DFT results

[r2SCAN+U] CrLiO4Ti (space group P4122): magnetic moment = 0.0 μB per atom
[r²SCAN] AuAlS2 (space group P63/mmc): magnetic moment = 0.0 μB per atom
[r²SCAN] LaMnB4C (space group Cmmm): largest local moment = 2.53 μ_B, μ0M = 0.00 T, modulus of the electron spin polarization P(EF) = 0.0 %, ferromagnetic stabilization energy relative to the lowest competing magnetic order = -10 meV per magnetic atom
[r²SCAN] CrLi2N2 (space group Ibam): magnetic moment = 0.0 μB per atom
[PBEsol] In3Mg2NdPt3 (space group Amm2): PBEsol energy gap between non-f states at the valency found in the Hubbard-I limit = 0.0 eV
[r²SCAN] CoSiW (space group Ama2): calculated density = 12.50 g/cm3, energy above the lowest-energy combination of other phases = 43 meV per atom, cohesive energy per atom = 6.13 eV atom⁻¹, density of states at the Fermi level = 0.51 per eV per atom
[PBE] Hg2Mg (space group Pnma): V/N = 23 Å³/atom [experiment: Hg2Mg (I4/mmm): volume 21.60 Å³/atom (diffraction)]
[r²SCAN] Mn2P (space group P4/nmm): largest local moment = 3.45 μ_B, μ0M = 0.00 T, modulus of the electron spin polarization P(EF) = 0.0 %, ferromagnetic stabilization energy relative to the lowest competing magnetic order = -91 meV per magnetic atom [experiment: Mn2P (hexagonal, P-62m): ordered moment 1.68 μB (for Mn, 4.2 K, Mn II site)]
[PET-OMat, quasi-harmonic to first order, on a structure that the potential relaxed and DFT didn't] HgRh2U3Zn3 (space group P-62m): αL (directional avg., 300 K, ML potential) = 17.3 10⁻⁶/K, average Grüneisen parameter at 300 K from a machine-learning potential = 2.45, MLIP-predicted isochoric thermal pressure coefficient at 300 K = 5.05 MPa/K, lattice thermal expansion coefficient (1/a)(da/dT) at 300 K with an ML potential = 21.3 10⁻⁶/K, linear thermal expansivity parallel to b at T = 300 K (machine-learned force field) = 21.3 10⁻⁶/K, axial thermal expansivity (1/c)(dc/dT) at 300 K from an ML potential = 9.3 10⁻⁶/K
[HSE06] PdSe5Si2 (space group Amm2): calculated band gap = 1.6 eV
[r²SCAN] Ni2SbSn (space group P-6m2): shear elastic modulus = 60 GPa, Young's modulus (Y) = 155 GPa
[r2SCAN+U] Fe2O12Y5 (space group C2/m): magnetic moment = 0.4 μB per atom
[optB86b-vdW] tetragonal BiIO: V/N = 25 Å³/atom [experiment: volume 24.34 Å³/atom (295 K, diffraction)]
[r2SCAN+rVV10] KCoP (space group P4/nmm): largest local moment = 0.43 μ_B, μ0M = 0.00 T, modulus of the electron spin polarization P(EF) = 0.0 %, ferromagnetic stabilization energy relative to the lowest competing magnetic order = -5 meV per magnetic atom
[r²SCAN] Li3Ta3Pd2Pt4 (space group Cm): bulk modulus B0 = 89 GPa
[PBE] BaKS4V (space group I-4): V/N = 30 Å³/atom
[r²SCAN] BLaRu3Si (space group P-6m2): calculated density = 8.79 g/cm3, energy above the lowest-energy combination of other phases = 99 meV per atom, cohesive energy per atom = 6.15 eV atom⁻¹, density of states at the Fermi level = 0.61 per eV per atom
[r2SCAN+rVV10] BeF5Sb (space group P4/n): calculated density = 3.73 g/cm3, energy above the lowest-energy combination of other phases = 49 meV per atom, cohesive energy per atom = 4.48 eV atom⁻¹
[r²SCAN] Pt2S3Tl (space group R-3m): r2SCAN-calculated ε_inf = 11.39
[r²SCAN] AgF6Tl (space group R-3): largest local moment = 0.95 μ_B, μ0M = 0.00 T, ferromagnetic stabilization energy relative to the lowest competing magnetic order = -14 meV per magnetic atom
[PBE] BrLa (space group Pm-3m): V/N = 27 Å³/atom
[RPBE] C2NV4 (space group P4122), compare: mixture: volume calculated with the RPBE functional = 10.16 Å³/atom, ΔEf (RPBE) = -0.632 eV atom⁻¹
[r2SCAN+U] CrO6SbTi (space group P42nm): V/N = 11 Å³/atom
[r²SCAN] LiS2Sm (space group P63mc): calculated density = 4.22 g/cm3, energy above the lowest-energy combination of other phases = 32 meV per atom